crystal	symmetry	system	expt.	theory	V/N [Å^3/atom]
KRbSb2S4	#5	-	-	MACE-MPA-0 (machine-learned potential)	33.2
Al2Ru4NbTi	#123	-	-	r²SCAN	14.2
beta-Ga2Se3	#9	(001)-plane biaxial strain: +1.6%	unstrained Ga2Se3 (Cc): volume 24.56 Å³/atom (diffraction)	r²SCAN	25.9
rocksalt PbTe	-	+2.4% uniaxial strain parallel to [111]	unstrained PbTe (Fm-3m): volume 33.90 Å³/atom (diffraction)	GGA-PBEsol	33.7